Simulation summary

r2SCAN+rVV10 run on C16 Zr₂Ni in #140 finished: shear modulus = 19 GPa, Young's modulus = 53 GPa [measured: Zr2Ni (I4/mcm): Young's modulus = 76.82 GPa (polycrystal, film, nanoindentation)]
HSE run on BaCa₇Sn₁₆O₄₀ in #42 finished: calculated band gap = 2.9 eV
r2SCAN+rVV10 run on In₅As₃S₃ in #25 finished: density = 4.82 g/cm³, energy above competing phases = 55 meV/atom, cohesive energy = 3.36 eV/atom
r²SCAN run on TlScS₂ in #166 finished: formation energy = -1.6 eV per atom
r2SCAN+rVV10 run on K₃SbTe₃ in #198 finished: density = 3.76 g/cm³, energy above competing phases = -56 meV/atom, cohesive energy = 2.79 eV/atom
r²SCAN run on Nb₄W₅ in #139 finished: shear modulus = 92 GPa, Young's modulus = 247 GPa
r2SCAN+rVV10 run on PbGeTeO₆ in #149 finished: bulk modulus = 120 GPa
r²SCAN run on CaAg₇(P₂O₇)₄ in #5 (remark: the magnetic order is undecided) finished: largest atomic moment = 0.46 μB, magnetisation = 0.02 T
RPA, on RPBE's structures run on (001) LiPdCu surface in #99, sites: 1 (remark: relaxed again to a volume 8% larger than its try's) finished: adsorption energy of OH in the RPA = -1.24 eV
r²SCAN run on (112̄1) HfMnGe surface in #189 finished: surface energy = 1.8 J/m²
r2SCAN+rVV10 run on Zn₃BeSe₄ in #215 finished: volume = 21 Å³ per atom
r2SCAN+rVV10 run on PdCd₈In₁₅Ge₈As₃₂ in #82 finished: density = 5.62 g/cm³, energy above competing phases = 37 meV/atom, cohesive energy = 3.11 eV/atom, states at Fermi level = 0.06 per eV per atom
GGA-PBEsol run on TiCr₃Ge₂C₂ in #156 finished: shear modulus = 101 GPa, Young's modulus = 261 GPa
r²SCAN run on Y₂PdAs₂ in #186 finished: bulk modulus = 94 GPa
HSE run on SrGaAsO in P63mc finished: calculated band gap = 2.2 eV
r2SCANh run on Ag₂InGaTe₄ in #82 finished: formation energy = -0.4 eV per atom